Computed values

O2 Sr1 V1 (R$\bar{3}$m)
functional: HSE
remark: not the ground state
volume: 13.0 A^3/atom

Bi1 In2 O6 Sb1 (Pmn2$_{1}$)
functional: r²SCAN
volume: 13.6 A^3/atom

As1 Cd1 P1 Pb1 (I2$_{1}$2$_{1}$2$_{1}$)
functional: PET-OMAD-S (machine-learned potential)
volume: 27.9 A^3/atom

Sr2ZnCuAs2 (P-6m2)
functional: TM
volume: 22.6 A^3/atom

C2 N3 Nb3 Ta2 (P$\bar{6}$m2)
functional: HSE
volume: 10.9 A^3/atom

As1 La1 Zn1 (Cmcm)
functional: PET-OMat-S (machine-learned potential)
volume: 22.8 A^3/atom

NiAu7 (Fm-3m)
functional: OFR2
volume: 16.4 A^3/atom

Mo1 Se3 Te1 W1 (P3m1)
functional: HSE06+D3(BJ)
volume: 19.8 A^3/atom

Al2 As4 Ca2 Sr1 (C2/m)
functional: GGA-PBEsol
volume: 25.6 A^3/atom

Cd1 La2 O6 V1 (R$\bar{3}$)
functional: GGA-PBEsol
volume: 12.9 A^3/atom

nitrate of potash (R32)
functional: HSE
volume: 17.8 A^3/atom
lab value: KNO3 (R3m): volume 15.04 Å³/atom (123 K, diffraction)

Mo3 Ni1 (Pm$\bar{3}$n)
functional: LDA
volume: 13.9 A^3/atom

Sb2 Sn2 Sr1 (C2/m)
functional: GGA-PBEsol
volume: 31.5 A^3/atom

Hg2 S1 Se4 Zn3 (R3m), +2.4% biaxial strain in the (11-20) plane
functional: PET-OMAD-S (machine-learned potential)
volume: 24.8 A^3/atom

As1 N2 Sb1 V4 (P$\bar{6}$m2)
functional: HSE
volume: 12.3 A^3/atom

Hf1 La1 Ni1 (P4/nmm)
functional: r²SCAN-L
volume: 22.9 A^3/atom

Ir1 Mn3 (Pm$\bar{3}$n)
functional: GGA-PBEsol
remark: not the ground state
volume: 11.7 A^3/atom

Cd1 Cl3 Fr1 (Pm$\bar{3}$m)
functional: r²SCAN
volume: 29.5 A^3/atom

HfNb3PdIn (P1)
functional: PET-OMat-S (machine-learned potential)
volume: 18.8 A^3/atom

LaYGaGe (Amm2)
functional: MACE-MPA-0 (machine-learned potential)
volume: 25.4 A^3/atom

Ca1 Mg2 Sr1 (C2/m)
functional: TM
volume: 32.8 A^3/atom

Cd1 F6 Si1 (R$\bar{3}$)
functional: SevenNet-0 (machine-learned potential)
volume: 13.6 A^3/atom

CsVCl6 (R-3)
functional: r²SCAN
volume: 28.1 A^3/atom

Ag1 Mg4 Rh1 (P4/mmm), at 1.5 GPa
functional: LAK
volume: 18.0 A^3/atom

S7 Se1 Ta2 W2 (P3m1)
functional: r²SCAN+rVV10
volume: 19.0 A^3/atom

As1 Cu1 Hg1 (P6$_{3}$mc)
functional: HSE
remark: doubtful: it relaxed to a cell whose proportions differ from the given one's by over 8%
volume: 21.5 A^3/atom

Ba2Cd2Au4ZnAg (C222)
functional: vdW-DF-cx
volume: 23.9 A^3/atom

fergusonite YNbO4 (C2/c)
functional: PET-OMat-S (machine-learned potential)
volume: 12.7 A^3/atom
lab value: volume 12.36 Å³/atom (diffraction)

C3 Ti2 V1 (Immm)
functional: PET-OMat-S (machine-learned potential)
volume: 9.8 A^3/atom

Cr2 Ti1 (Fd$\bar{3}$m), +1.5% biaxial strain in the (001) plane
functional: HSE
volume: 13.1 A^3/atom
lab value: unstrained Cr2 Ti1 (P63/mmc): volume 14.05 Å³/atom (diffraction)

Ni1 Ru2 (P$\bar{3}$m1), +1.6% biaxial strain in the (0001) plane
functional: r²SCAN
volume: 13.0 A^3/atom

Cu2 Mg1 Ta1 (Pmmm)
functional: PET-MAD-S 1.6 (machine-learned potential)
volume: 14.7 A^3/atom